First-principles data

1. Pt2PdMn3 in P3m1, #156, spin-paired calculation: GGA-PBEsol volume 12.8 Å³ per atom
2. AgCu7 in P2/m, #10: GFN1-xTB (tight binding) volume 14.6 Å³ per atom
3. ordered Ta1.75Nb0.25Au in I4mm, #107: GGA-PBEsol volume 17.3 Å³ per atom
4. V2FeGaN in P4/mmm, #123: PET-OMat-S (machine-learned potential) volume 11.8 Å³ per atom
5. V2MoO8 in Cmm2, #35, (010) plane strained biaxially by +2%: GGA-PBEsol volume 13.2 Å³ per atom [experiment: unstrained V2MoO8 (Cmm2): volume 13.18 Å³/atom (diffraction)]
6. Ba3Mg3In2Ga in P-62m, #189: GGA-PBEsol volume 31.1 Å³ per atom
7. hexagonal CdS: mBEEF volume 25.8 Å³ per atom [experiment: volume 25.12 Å³/atom (diffraction)]
8. C23H11F5Te2S2 in P-1, #2: DFT-LDA volume 11.3 Å³ per atom
9. RuTiTaO6 in P4_2nm, #102: GGA-PBEsol volume 10.9 Å³ per atom
10. PtNi2Sn4 in R-3m, #166: r²SCAN volume 19.1 Å³ per atom
11. γ-SeO2 in Pmc21, -3% biaxial strain in the (001) plane: rev-vdW-DF2 volume 13.9 Å³ per atom [experiment: unstrained SeO2 (P42/mbc): volume 14.58 Å³/atom (139 K, diffraction)]
12. CoNi2Sn in P4/mmm, #123: SevenNet-l3i5 (machine-learned potential) volume 13.0 Å³ per atom
13. Nb2W3Ni in C2, at 8 GPa: GGA-PBEsol volume 15.2 Å³ per atom
14. Sr4Bi2O in I4mm, #107: MACE-MPA-0 (machine-learned potential) (remark: doubtful) volume 32.0 Å³ per atom
15. YTaO4 in P-4m2, #115, at p = 10 GPa: r²SCAN volume 10.9 Å³ per atom [experiment: YTaO4 (P2/c) at ambient pressure: volume 12.22 Å³/atom (diffraction)]
16. Nb2CoSi3 in Cmmm: GGA-PBEsol volume 13.8 Å³ per atom
17. V5Ga2C3 in R-3m, #166: r²SCAN volume 11.2 Å³ per atom
18. Cu3BiTe4 in C2/m, #12: r²SCAN volume 25.0 Å³ per atom
19. Fe5Co6Ga in Cmmm: PET-OMat-S (machine-learned potential) volume 11.6 Å³ per atom
20. La2CrAlO6 in P4/mmm, #123: r²SCAN (remark: not the ground state) volume 11.3 Å³ per atom
21. Fe2Co5Ni3 in P3m1: PET-OMat-S (machine-learned potential) volume 11.0 Å³ per atom
22. Hf3ZrO8 in Amm2, +2% biaxial strain in the (001) plane: r²SCAN volume 11.5 Å³ per atom
23. PbCdSnTe3 in P3m1, #156, (0001) plane strained biaxially by +2.4%: GGA-PBEsol volume 31.0 Å³ per atom
24. L12 FePt3 in Pm-3m, +0.8% biaxial strain in the (001) plane: DFT-LDA (remark: not the ground state) volume 14.1 Å³ per atom [experiment: unstrained FePt3 (Pm-3m): volume 14.42 Å³/atom (diffraction)]